Simulation summary

Within r²SCAN0, As2BeK3Rb (R3m, #160) is found to have a calculated direct gap Eg,dir of 2.442 eV. Within LDA (VWN), AsCaClMg (R-3m, #166) (at p = 1.5 GPa) is found to have a calculated direct gap Eg,dir of 2.417 eV. molybdic oxide (P6_3, #173) ((10-10) biaxial strain, ε∥ = +2.4%, ε⊥ = 0) was studied in optB88-vdW, where its calculated direct gap Eg,dir equals 2.632 eV. Experimentally, MoO3 (orthorhombic alpha-MoO3, Pnma) has a smallest direct gap of 3.2 eV (nanostructure, diffuse reflectance spectroscopy). SrCa3O4 (Pm-3m) (+3% biaxial strain in the (001) plane, other dimensions held) was studied in RS-DDH, where its calculated direct gap Eg,dir equals 5.935 eV.